| compound | symmetry | case | functional | remark | result | lab value |
|---|---|---|---|---|---|---|
| lanthanum niobate | I41/a | - | TM | - | cell volume per atom 14.0 Å³ per atom | LaNbO4 (C2/c): volume = 13.95 Å³/atom (diffraction) |
| HgCd2S2Se | R3m | - | PET-OMAD-S (machine-learned potential) | - | lowest zone-center optical phonon frequency (negative if imaginary) 26.04 cm⁻¹ | - |
| Cs2Pb2I5Br | Amm2 | - | r2SCAN+SOC | - | formation enthalpy -1.32 eV per atom | - |
| Ge2Si | P3m1 | - | Tersoff (force field) | - | cell volume per atom 21.7 Å³ per atom | - |
| ordered Ta0.75Nb0.25 | Cmcm | - | optB86b-vdW | - | density of states N(E) averaged over approximately E_F ± 0.2 eV 1.353 states/eV per atom | - |
| ordered Co2Ge0.5Si0.5 | P4/mmm | at the lattice parameters of Pt4GeSi | r²SCAN | doubtful | lowest zone-center optical phonon frequency (negative if imaginary) -85.83 cm⁻¹ | - |
| Mg5SSe4 | I4/mmm | +1.5% biaxial strain in the (001) plane | BLYP | - | cell volume per atom 21.8 Å³ per atom | - |
| SnPS3 | R-3 | uniaxial strain ε = -1% along [11-20] | rVV10 | - | cell volume per atom 24.6 Å³ per atom | unstrained SnPS3 (P21/c): volume = 22.66 Å³/atom (diffraction) |
| ZnAsSe | P-3m1 | - | PBEsol | - | cell volume per atom 25.1 Å³ per atom | - |
| ordered PbS0.2Te0.8 | R3m | - | PET-OMat-S (machine-learned potential) | doubtful: it relaxed to a cell whose proportions differ from the given one's by over 8%; without LO-TO splitting | ω_max(Γ) 184 cm⁻¹ | - |
| KRb2P | Fm-3m | - | r²SCAN | without LO-TO splitting | ω_max(Γ) 129 cm⁻¹ | - |
| In3PAs2 | Imm2 | - | PBEsol | without LO-TO splitting | ω_max(Γ) 307 cm⁻¹ | - |